Calculated properties

According to DFT-PBEsol, tetragonal GaAl2N3 (space group I-4m2) has a bulk modulus of 198 GPa.
According to HSE06@PBE, rock-salt LiF has a calculated band gap Eg of 11.44 eV. When it is measured, the band gap is 13.7 eV (single crystal, optical absorption).
At the PET-OMAD-S (machine-learned potential) level, cuprite Cu2O (+1% (001) biaxial strain, out-of-plane dimension fixed) shows an elastic strain energy of 1.897 meV/atom and an average in-plane stress (tensile positive) of 2.364 GPa.
At the SCAN level, 3C-SiC (space group F-43m) (under biaxial strain of +2% in the (110) plane) shows a calculated band gap Eg of 1.54 eV. In experiments on unstrained SiC (3C, F-43m), the band gap is 2.39 eV (298 K).
According to SCAN, tetragonal CaC2 (space group I4/mmm) (at p = 5 GPa) has a volume of 14.8 A^3/atom. Experiment gives CaC2 (P-1) at ambient pressure a volume of 16.32 Å³/atom (diffraction).
At the DFT-PBE level, tetragonal ordered Sc0.5In0.5N (space group P-4m2) (uniaxial strain ∥ [001]: +2.4%) shows an elastic strain energy of 2.089 meV/atom and a longitudinal stress in uniaxial tension (+) or compression (−) of 1.909 GPa.
At the DFT-PBEsol level, rhombohedral LiYTe2 (space group R-3m) shows a θD^el of 223.9 K.
At the DFT-PBEsol level, rock-salt CaO (space group Fm-3m) shows a volume of 13.6 A^3/atom. Experimentally, it has a volume of 13.95 Å³/atom (298 K, diffraction).
At the DFT-PBEsol level, C15 ZrMo2 (space group Fd-3m) shows an EPC constant λ of 0.294 and a conduction-electron mean free path at 300 K of 9.428 nm.
According to DFT-r2SCAN, anti-CdI2-type Ta2C has a basal-plane ρλ of 23.38 10⁻¹⁶ Ω m² and a ρ0λ along c of 18.71 10⁻¹⁶ Ω m².
At the r²SCAN+D3(BJ) level, H2CdO2 (space group P-3m1) shows a volume of 9.7 A^3/atom. When H2CdO2 (Cm) is measured, the volume is 9.85 Å³/atom (diffraction).
According to DFT-PBEsol, B1 ScP (remark: without LO-TO splitting) has a highest Γ-point phonon frequency of 323 cm^-1.
According to HSE06@PBE, rock-salt MgO (at p = 1.5 GPa) has a calculated band gap Eg of 6.57 eV. Measurements on MgO (magnesia, Fm-3m) at ambient pressure find a band gap of 7.8 eV.
According to DFT-PBE, B3 ZnO has a volume of 12.3 A^3/atom. Experimentally, ZnO (P63mc) has a volume of 11.90 Å³/atom (298 K, diffraction).
According to DFT-PBEsol, rhombohedral AlBAs2 (space group R3m) (under biaxial strain of +1.6% in the (0001) plane) has a volume of 18.6 A^3/atom.
At the DFT-PBEsol level, tetragonal In2GaAlN4 (space group P-42m) shows an elastic stiffness c13 of 133.7 GPa, an elastic stiffness c33 of 222.7 GPa, an elastic stiffness c44 of 107.8 GPa, an isotropic Poisson ratio (VRH) of 0.298, an empirical-model Hv of 11.47 GPa and a polycrystalline longitudinal elastic wave velocity vl of 6.582 km/s.
At the DFT-PBEsol level, cubic SrF2 (under biaxial strain of +1.5% in the (110) plane) shows a lowest Γ-point phonon frequency excluding acoustic modes (imaginary reported as negative) of 196.9 cm^-1, an average lattice thermal conductivity at 300 K of 6.743 W m⁻¹ K⁻¹ and a directionally averaged lattice thermal conductivity at 300 K without isotope scattering of 6.751 W m⁻¹ K⁻¹. As measured, SrF2 (Fm-3m) has a thermal conductivity of 8 W/(m K) (undoped).
At the DFT-PBEsol level, YScIn2N4 (space group R-3m) shows an ε(0) of 43.6.
According to DFT-r2SCAN, half-Heusler LiInSn (space group F-43m) has a volume of 25.2 A^3/atom. When it is measured, the volume is 24.80 Å³/atom (diffraction).
At the PET-OMat-S (machine-learned potential) level, tetragonal Mg2ZnO3 (space group I4/mmm) (under biaxial strain of +2.25% in the (001) plane) shows an elastic strain energy of 7.228 meV/atom and an average in-plane stress (tensile positive) of 4.961 GPa.
At the DFT-PBE level, tetragonal NaMgGe (space group P4/nmm) shows a ΔHf of -0.13 eV atom⁻¹.
According to PET-OMAD-S (machine-learned potential), rutile MgF2 (space group P42/mnm) (at p = 9 GPa) has a volume of 10.2 A^3/atom. In experiments on MgF2 (P42/mnm) at ambient pressure, the volume is 10.87 Å³/atom (diffraction).
According to HSE06@PBE, antifluorite Li2Se has a calculated band gap Eg of 3.77 eV.
According to DFT-PBEsol, bcc Na (under biaxial strain of +1% in the (110) plane) (remark: doubtful) has a mean nearest-neighbour distance of 3.596 Å, a shortest Na–neighbor distance in the first coordination shell of 3.596 Å and a maximum first-shell Na–neighbour separation r_max of 3.649 Å.
According to DFT-PBEsol, TiIrCoAl (space group P4mm) has a ΔHf of -0.73 eV atom⁻¹.
According to optB86b-vdW, body-centered cubic Ba (uniaxial ε_[111] = +2.4%, ε⊥ = 0) has an electronic density of states near the Fermi level (within about 0.2 eV) of 1.248 states/eV per atom, a mean Fermi speed of 3.906 10⁵ m/s, an elastic strain energy of 2.194 meV/atom and a longitudinal stress in uniaxial tension (+) or compression (−) of 0.552 GPa.
According to DFT (LDA), rock-salt HfN (space group Fm-3m) has a volume of 11.1 A^3/atom. In the lab, it shows a volume of 11.53 Å³/atom (diffraction).
At the PET-OMAD-S (machine-learned potential) level, B3 AlP (uniaxial strain ∥ [111]: +1%) shows an elastic strain energy of 0.883 meV/atom and a longitudinal stress in uniaxial tension (+) or compression (−) of 1.378 GPa.
According to DFT-PBEsol, MgZnO2 (space group P3m1) (+2% biaxial strain in the (0001) plane, other dimensions held) has a mean nearest-neighbour distance of 1.999 Å, a shortest Zn–neighbor distance in the first coordination shell of 1.998 Å and a maximum first-shell Zn–neighbour separation r_max of 2.009 Å.
According to DFT-PBEsol, tetragonal K2PdBr4 (space group P4/mmm) (uniaxial strain ∥ [001]: +3%) has an electron effective mass of 0.72 m₀.
According to DFT-PBE, trigonal BaB2H2 (space group P-3m1) has an electronic density of states near the Fermi level (within about 0.2 eV) of 0.045 states/eV per atom.
According to DFT-PBEsol, AlB2-type TiB2 (space group P6/mmm) has a volume of 8.4 A^3/atom. When TiB2 (P6/mmm) is measured, the volume is 8.59 Å³/atom (diffraction).